First-principles data

Experimentally, C7H12Cl6N6O6 (C2) at ambient pressure has a volume of 12.30 Å³/atom (295 K, diffraction).
Task: estimate the PET-OMat-S+D3(BJ) (machine-learned potential) result for C₇H₁₂Cl₆N₆O₆ [C2, #5] (at p = 2 GPa).
Answer: volume 11 Å³ per atom

Task: estimate the DFT-PBEsol result for MoB₄ [Immm, #71].
Answer: elastic Debye temperature 1091 K

Q: What does G0W0+BSE give for C₄H₁₁NO₂S [Pmn2₁, #31] ([100]–[001] shear strain: +1.12%)?
A: The binding energy of the lowest direct exciton is 1.671 eV, the energy of the lowest bright exciton is 8.003 eV and the refractive index at 589 nm with excitons is 1.603.

Q: What does DFT-PBEsol give for V3Mn5Co3Zn [P3m1]?
A: The volume is 11 Å³ per atom.

Task: estimate the r²SCAN+D3(BJ) result for NbSe₂ [P6₃/mmc, #194].
Answer: energy of formation -1.0 eV per atom

Q: What does GAM give for MgLa₂SiSe₆ [R3̄, #148]?
A: The hole mass (harmonic mean over directions) is 0.426 m_e.

Task: estimate the DFT-r2SCAN result for Ga₂Ge₂O₇ [C2/c, #15].
Answer: density 4.955 g/cm³, mean distance to the nearest neighbour 1.759 Å, lattice constant a 7.221 Å, lattice constant b 8.015 Å, lattice constant c 9.869 Å and β of the conventional cell 111.4 °

Task: estimate the DFT-HSE06 result for BaLuP₂O₈ [P3̄m1, #164] (ε_biax = +1% in the (0001) plane).
Answer: density of states within about 0.4 eV of the Fermi level 0.675 states/eV per atom, energy relative to the unstrained cell 1.467 meV/atom and mean in-plane stress, positive in tension 1.403 GPa

Task: estimate the DFT-PBEsol result for Ba₂MgBi₂ [Cmc2₁, #36].
Answer: volume 39 Å³ per atom

Task: estimate the DFT-r2SCAN result for YAlN₂ [C2/m, #12].
Answer: mean distance from the Al site to its 6 nearest neighbours 2.218 Å

Q: What does r²SCAN+D3(BJ) give for C₁₀H₆As₄O₄ [Fmmm, #69] (ε_biax = -2.4% in the (001) plane)?
A: The theoretical band gap is 0.0 eV.

Q: What does r²SCAN+rVV10 give for PdCrSe₄ [P2/m, #10] (without spin polarization) (remark: doubtful: it includes the strain energy of another functional's geometry)?
A: The energy relative to the ferromagnetic start is 1454 meV per Cr atom.

Q: What does MS-PBEl give for Fe₂Co₉Pd [P3m1, #156] (+2% axial strain in the [0001] direction)?
A: The theoretical band gap is 0.0 eV.

Q: What does DFT-PBEsol give for LaCN₂Cl [P2₁/m, #11]?
A: The static permittivity is 14.

Task: estimate the r²SCAN+D3(BJ)-ATM result for C₂H₆Cd [P2₁/c, #14] (at p = 0.5 GPa) (remark: doubtful).
Answer: mean electron mass 0.84 electron masses

Task: estimate the HSE06+BSE result for ordered Sr₀.₈Ca₀.₂O [I4/m, #87].
Answer: refractive index at 589 nm with excitons 1.953

Task: estimate the DFT-HSE06 result for Mn₃GaVSe₈ [R3m, #160] (ε_biax = +0.5% in the (0001) plane) (remark: doubtful).
Answer: net moment 0.5 μB per atom

Q: What does MACE-MPA-0 (machine-learned potential) give for Mn3Pt [P-4m2] (+1.5% biaxial strain in the (100) plane) (remark: doubtful)?
A: The energy relative to the unstrained cell is 3.165 meV/atom and the mean in-plane stress, positive in tension is 2.351 GPa.

Task: estimate the mTASK result for Sr₄Ga₆O₁₂S [I4̄3m, #217].
Answer: mean electron mass 0.52 electron masses

Task: estimate the DFT-r2SCAN result for Sr2ZrBiO6 [P21/c] (+0.75% uniaxial strain along [010]).
Answer: density of states within about 0.4 eV of the Fermi level 0.206 states/eV per atom, energy relative to the unstrained cell 0.382 meV/atom and uniaxial stress, positive in tension 1.267 GPa

As measured, BiSI (Pnma) has a volume of 29.62 Å³/atom (diffraction).
Task: estimate the PET-MAD-S 1.6+D3(BJ) (machine-learned potential) result for demicheleite-(I) (BiSI) [Pnma, #62].
Answer: volume 31 Å³ per atom

Q: What does SevenNet-l3i5 (machine-learned potential) give for Fe₆GaSi [P6̄m2, #187]?
A: The volume is 12 Å³ per atom.

Q: What does DFT-HSE06 give for Sc₄CSeS₂ [Cccm, #66] (remark: doubtful: it includes the strain energy of another functional's geometry)?
A: The energy of formation is -1.6 eV per atom.

Experiment gives unstrained SrB2S4 (R-3) a volume of 21.93 Å³/atom (diffraction).
Task: estimate the DFT-PBEsol result for SrB₂S₄ [R3̄, #148] (ε_biax = +3% in the (0001) plane).
Answer: volume 22 Å³ per atom

Q: What does DFT-PBEsol give for ScAuIn [P6̄2m, #189]?
A: The elastic constant C33 is 122.8 GPa, the elastic constant C44 is 68.08 GPa, the Poisson's ratio (Hill average) is 0.280, the longitudinal speed of sound in a polycrystal is 4.248 km/s, the transverse speed of sound in a polycrystal is 2.350 km/s and the elastic Debye temperature is 287.6 K.

Task: estimate the HSE06+D3 result for ReMoVSe₅Te [Cm, #8] ([010]–[100] shear strain: +3.6%).
Answer: mean distance to the nearest neighbour 2.483 Å, shortest distance from Re to its first shell of neighbours 2.475 Å and longest distance from Re to its first shell of neighbours 2.492 Å

Task: estimate the BEEF-vdW result for CaCuAl₄Ge₂ [R3̄m, #166].
Answer: density of states within about 0.2 eV of the Fermi level 0.210 states/eV per atom

Q: What does DFT-HSE06 give for Sr2IrH5 [I4mm]?
A: The theoretical band gap is 1.2 eV.

Task: estimate the DFT-r2SCAN result for MgZn2InGaO6 [Pm] (+1.5% biaxial strain in the (001) plane, other dimensions held).
Answer: hole mass (harmonic mean over directions) 1.002 m_e, energy relative to the unstrained cell 6.043 meV/atom and mean in-plane stress, positive in tension 5.478 GPa

Experiment gives unstrained MoGe2 (Pnma) a volume of 15.65 Å³/atom (diffraction).
Task: estimate the SG4 result for β-MoGe2 [I4/mmm] (-1.2% biaxial strain in the (100) plane).
Answer: volume 15 Å³ per atom

Task: estimate the PBE0 result for SrI2 [R-3m].
Answer: theoretical band gap 5.8 eV

Task: estimate the DFT-r2SCAN result for VMoPt8 [P4/m].
Answer: bulk modulus 277 GPa